Computed values

When ScPbSe2 (space group P4/mmm, #123) is calculated with GGA-PBE, the volume per atom is 25.5 Å³ per atom. We ran r²SCAN on HfTa3Al2C2 (space group P3m1, #156) and found that its lowest zone-centre optic mode frequency (negative when imaginary) is 63.29 cm-1. We ran GLLB-SC on GaAl2P2As (space group P3m1, #156) ((0001) in-plane biaxial strain of +3%, no out-of-plane cell relaxation) and found that its electron effective mass m* is 0.16 m₀. When K (Im-3m) is measured, the plasma energy is 3.72 eV (bcc, optical). When potassium (K) (space group Im-3m, #229) is calculated with r²SCAN, the density of states N(E) averaged over approximately EF ± 0.2 eV is 0.703 states/eV per atom, the average vF is 8.987 10⁵ m/s, the direction-averaged Drude plasma frequency is 4.244 eV and the ⟨ρλ⟩ (orientational average) is 22.91 10⁻¹⁶ Ω m². We ran PET-OMat-S (machine-learned potential) on GaAlN2 (space group P4/mmm) (-1% uniaxial strain along [001]) and found that its lowest zone-centre optic mode frequency (negative when imaginary) is 216.8 cm-1, its isotropic average of the lattice thermal conductivity tensor at room temperature is 19.55 W/(m·K), its lattice thermal conductivity κ⊥ (normal to c) at room temperature is 21.40 W/(m·K), its κph ∥ c at room temperature is 15.83 W/(m·K) and its orientation-averaged phonon thermal conductivity at room temperature for isotopically pure material is 19.67 W/(m·K). When delta′-LiAl3 is calculated with GGA-PBE, the volume per atom is 16.3 Å³ per atom. Experimentally, YNiSb (F-43m) at ambient pressure has a volume of 20.96 Å³/atom (diffraction). When YNiSb (space group F-43m, #216) (external pressure of 4.5 GPa) is calculated with PET-OMat-S (machine-learned potential), the volume per atom is 20.4 Å³ per atom. When C15 YNi2 is calculated with PET-OMAD-S (machine-learned potential) (remark: without LO-TO splitting), the highest Γ-point phonon frequency is 267 cm-1. We ran GGA-PBEsol on ordered Sc0.5Al0.5N (space group P3m1, #156) and found that its harmonic average of the effective mass of holes over crystal directions is 2.904 m₀. We ran GGA-PBEsol on half-Heusler ScPdSb (space group F-43m, #216) and found that its lowest zone-centre optic mode frequency (negative when imaginary) is 173.1 cm-1, its isotropic average of the lattice thermal conductivity tensor at room temperature is 14.00 W/(m·K) and its orientation-averaged phonon thermal conductivity at room temperature for isotopically pure material is 14.39 W/(m·K). In experiments on CuInTe2 (I-42d), the volume is 29.33 Å³/atom (diffraction). We ran PET-OMAD-S (machine-learned potential) on chalcopyrite copper indium telluride and found that its volume per atom is 29.7 Å³ per atom. In the lab, AlSb (F-43m) at ambient pressure shows a band gap of 1.58 eV (indirect). When zincblende aluminum antimonide (external pressure of 0.5 GPa) is calculated with WC, the calculated electronic band gap is 1.12 eV.